Simulation summary

Q: What does G0W0 from r²SCAN, plus r²SCAN's shift by spin-orbit coupling give for tetragonal SrMg3SiN4 (space group I41/a, tetragonal) (r2SCAN-optimized structure)?
A: The calculated least direct gap is 4.66 eV.

Q: What does r²SCAN give for monoclinic AlBr3 (space group P21/c, monoclinic)?
A: The calculated least direct gap is 4.73 eV.

Task: estimate the r²SCAN result for monoclinic Sn2P2Se6 (space group P21/c, monoclinic) (remark: it relaxed far from the starting structure).
Answer: calculated least direct gap 1.67 eV
In the lab, Sn2P2Se6 (P21/c) shows a band gap of 1.73 eV (single crystal).

Q: What does r²SCAN0 give for fluorite CdF2 (space group Fm-3m, cubic)?
A: The calculated least direct gap is 7.06 eV.
In experiments on it, the smallest direct gap is 8.4 eV.

Q: What does LDA give for zincochromite (ZnCr2O4)?
A: The calculated least direct gap is 1.33 eV.

Task: estimate the r²SCAN0 result for orthorhombic Cs2CrO4 (space group Pnma, orthorhombic).
Answer: calculated least direct gap 5.89 eV

Task: estimate the MS2 result for monoclinic Na2In2GeS6 (space group Cc, monoclinic).
Answer: calculated least direct gap 2.77 eV
Experimentally, it has a band gap of 3.17 eV (powder, 298 K, UV-vis diffuse reflectance).

Q: What does PBE0 give for rhombohedral KBO2 (space group R-3c, rhombohedral)?
A: The calculated least direct gap is 6.60 eV.

Task: estimate the HISS result for orthorhombic Cs2ZnSn3Se8 (space group P212121, orthorhombic) (r2SCAN+rVV10 optimized structure).
Answer: calculated least direct gap 2.35 eV
In the lab, Cs2ZnSn3Se8 (P212121) shows a band gap of 2.12 eV (orthorhombic).

Q: What does evGW0 give for monoclinic TiS3 (space group P21/m, monoclinic) (r2SCAN+rVV10 optimized structure)?
A: The calculated least direct gap is 1.32 eV.
In experiments on TiS3 (P21/m), the band gap is 1.3 eV.

Q: What does r²SCANh give for tetragonal Eu2ZnGe2OS6 (space group P-421m, tetragonal)?
A: The calculated least direct gap is 1.22 eV.
When Eu2ZnGe2OS6 (P-421m) is measured, the band gap is 2.35 eV (powder, diffuse reflectance).

Task: estimate the r²SCAN0 result for delafossite CuAlO2 (space group R-3m).
Answer: calculated least direct gap 4.96 eV

Task: estimate the HSE06+D3 result for PbCl2-type ThS2 (space group Pnma, orthorhombic).
Answer: calculated least direct gap 1.56 eV

Q: What does HSEsol give for chalcopyrite AgAlS2?
A: The calculated least direct gap is 3.08 eV.
As measured, it has a band gap of 3.13 eV (single crystal, room-temperature gap).

Task: estimate the HSE06 result for spinel Na2WO4.
Answer: calculated least direct gap 6.71 eV

Task: estimate the B3LYP result for niningerite (MgS).
Answer: calculated least direct gap 5.11 eV

Task: estimate the r²SCANh result for orthorhombic Re2O7 (space group P212121, orthorhombic).
Answer: calculated least direct gap 4.10 eV

Q: What does rev-vdW-DF2 give for NaCaB5O6(OH)6·5H2O (space group P-1)?
A: The calculated least direct gap is 5.17 eV.

Task: estimate the HSE06 result for LiFePO4 (space group Pnma).
Answer: calculated least direct gap 4.18 eV

Q: What does r²SCAN0 give for olivine Co2SiO4?
A: The calculated least direct gap is 5.67 eV.

Q: What does B3LYP give for Cu2ZnSiS4 (space group Pmn21)?
A: The calculated least direct gap is 2.76 eV.
In experiments on Cu2ZnSiS4 (Pmn21), the smallest direct gap is 3.32 eV (wurtz-stannite, 300 K).

Q: What does QSGW give for β-Ga2O3 (r2SCAN-optimized structure)?
A: The calculated least direct gap is 6.37 eV.
When it is measured, the smallest direct gap is 4.9 eV (β, ARPES).

Q: What does HSEsol give for orthorhombic Ba3Dy2P4S16 (space group Pbcn, orthorhombic) (remark: 4f levels left out)?
A: The calculated least direct gap is 3.35 eV.

Task: estimate the HSE06+D3 result for gaspéite (NiCO3) (remark: D3 may have made this false).
Answer: calculated least direct gap 5.43 eV